VASP (PBEsol with hybrid band edges) run on Na-doped SnSe (10^20.25 cm⁻³) grown at 495 °C with an anion share of 0.5 finished: log₁₀ of the hole density in cm⁻³ = 20.18, EA − EV = 0.00163 eV, supersaturation in energy terms = 0.151 eV
PBE run on UCr2Si2 [I4/mmm] finished: E_form = -0.25 eV atom⁻¹
learned potential, on a structure that it relaxed and DFT didn't run on half-Heusler NdNiBi, (100) face finished: ΔE_ads of H* (MLFF energy, MLFF-optimised geometry) = -0.12 eV, adsorption energy E_ads of CH3 (structure optimized and energy computed with a machine-learning interatomic potential) = 0.40 eV, MLP-predicted Ead of H minus that of CH3 on the MLP-relaxed structure = -0.52 eV
r2SCAN run on ErAu2 [I4/mmm] finished: V/N = 20.2 Å³/atom [experimental value: volume = 19.94 Å³/atom (diffraction)]
r2SCAN run on Ac2CuSiH3 [R3m] finished: net magnetic moment μ = 0.00 μ_B/atom
PBE run on ThBi2 [P4/nmm] finished: calculated density = 11.09 g/cm^3, E_compound − E_competing phases = -44 meV atom⁻¹, atomization energy per atom = 4.32 eV atom⁻¹, DOS(EF) = 0.43 per eV per atom
BEEF-vdW, with faces that a learned potential relaxed and DFT didn't run on sodium cuprate(III) [Cmcm] finished: E_form of a 5 nm particle from MLFF-relaxed slabs not re-relaxed in DFT = -0.939 eV atom⁻¹
HSE06+D3 run on CdInIO6 [P42nm] finished: net magnetic moment μ = 0.00 μ_B/atom